First-principles data

Task: estimate the HSE06 result for quartz-type GeO2.
Answer: ε∞ 2.83, optical index n 1.68, birefringence δ 0.027, normal-incidence reflectance below the band gap 0.065 and electronic polarisability 3.69 Å³ per formula unit
In experiments on it, the refractive index is 1.708 (crystalline, 4-coordinated Ge, at 589 nm, mean over crystal directions if anisotropic) and the size of the birefringence is 0.04 (hexagonal). In experiments on GeO2 (P42/mnm), the electronic permittivity is 4.1 (in the basal plane).

Task: estimate the r²SCAN result for tetragonal Pd2OCl2 (I4_1/amd).
Answer: ε∞ 6.36, ionic permittivity 1.15, optical index n 2.52, birefringence δ 0.152, normal-incidence reflectance below the band gap 0.187 and electronic polarisability 15.3 Å³ per formula unit

Task: estimate the r²SCAN result for ternary skutterudite Ge3Ir2S3 (R-3).
Answer: ε∞ 12.0, ionic permittivity 4.84, optical index n 3.47, birefringence δ 0.024, normal-incidence reflectance below the band gap 0.305 and electronic polarisability 27.2 Å³ per formula unit

Q: What does r²SCAN and PBEsol+U give for tetragonal NiAg2Sr2O2Se2 (I4/mmm)?
A: The ε∞ is 7.93, the optical index n is 2.82, the birefringence δ is 0.176, the normal-incidence reflectance below the band gap is 0.226, the electronic polarisability is 27.1 Å³ per formula unit and the maximum polar-mode LO frequency ωLO is 464 1/cm.

Task: estimate the r²SCAN+U and HSE06 result for orthorhombic SnFeZnO4 (Imma).
Answer: ε∞ 3.92, ionic permittivity 6.24, optical index n 1.98, birefringence δ 0.058, normal-incidence reflectance below the band gap 0.108 and electronic polarisability 9.69 Å³ per formula unit

Q: What does HSE06 give for SrCuSeF (P4/nmm)?
A: The ε∞ is 4.97, the optical index n is 2.23, the birefringence δ is 0.331, the normal-incidence reflectance below the band gap is 0.145 and the electronic polarisability is 9.86 Å³ per formula unit.

Q: What does r²SCAN give for monoclinic AlScBa2O5 (Cm) (remark: has imaginary modes)?
A: The ε∞ is 3.72, the optical index n is 1.93, the birefringence δ is 0.017, the normal-incidence reflectance below the band gap is 0.101, the electronic polarisability is 15.9 Å³ per formula unit and the maximum polar-mode LO frequency ωLO is 834 1/cm.

Task: estimate the HSE06 result for BaTiV2O8 (C2/m).
Answer: ε∞ 3.86, optical index n 1.96, birefringence δ 0.123, normal-incidence reflectance below the band gap 0.106 and electronic polarisability 21.4 Å³ per formula unit

Task: estimate the r²SCAN and r²SCAN+rVV10 result for tetragonal Al2CaTe4 (P4/nbm).
Answer: ε∞ 7.15, ionic permittivity 5.18, optical index n 2.67, birefringence δ 0.272, normal-incidence reflectance below the band gap 0.208 and electronic polarisability 35.1 Å³ per formula unit

Q: What does r²SCAN and HSE06 give for CoCN2 (P63/mmc)?
A: The ε∞ is 5.03, the ionic permittivity is 5.62, the optical index n is 2.24, the birefringence δ is 0.916, the normal-incidence reflectance below the band gap is 0.147 and the electronic polarisability is 5.57 Å³ per formula unit.

Q: What does r²SCAN+U+rVV10 and HSE06 give for CoS2O6F2 (P-3)?
A: The ε∞ is 2.32, the ionic permittivity is 1.65, the optical index n is 1.52, the birefringence δ is 0.075, the normal-incidence reflectance below the band gap is 0.043 and the electronic polarisability is 10.4 Å³ per formula unit.

Task: estimate the r²SCAN+U and HSE06 result for gaspéite (NiCO3).
Answer: ε∞ 3.36, ionic permittivity 3.10, optical index n 1.83, birefringence δ 0.232, normal-incidence reflectance below the band gap 0.087 and electronic polarisability 4.74 Å³ per formula unit
Experimentally, it has a refractive index of 1.696 (powder, at 589 nm, along c, grain immersion in white light).

Q: What does HSE06 give for Zr7O11N2 (P1)?
A: The ε∞ is 5.14, the optical index n is 2.27, the birefringence δ is 0.020, the normal-incidence reflectance below the band gap is 0.150 and the electronic polarisability is 32.5 Å³ per formula unit.

Task: estimate the r²SCAN result for rhombohedral Ti2ZnMgO6 (R3).
Answer: ε∞ 4.86, ionic permittivity 16.4, optical index n 2.20, birefringence δ 0.246, normal-incidence reflectance below the band gap 0.141 and electronic polarisability 13.8 Å³ per formula unit

Task: estimate the HSE06 result for trigonal CuAgGeF6 (P-31c).
Answer: ε∞ 2.29, optical index n 1.51, birefringence δ 0.035, normal-incidence reflectance below the band gap 0.042 and electronic polarisability 8.96 Å³ per formula unit

Q: What does HSE06 give for hexagonal Gd2O3 (P-3m1)?
A: The ε∞ is 4.13, the optical index n is 2.03, the birefringence δ is 0.042, the normal-incidence reflectance below the band gap is 0.116 and the electronic polarisability is 8.65 Å³ per formula unit.
In the lab, Gd2O3 (C, Ia-3) shows a refractive index of 1.977 (at 589 nm). In the lab, Gd2O3 (Ia-3) shows an electronic permittivity of 4.4 (square of refractive index).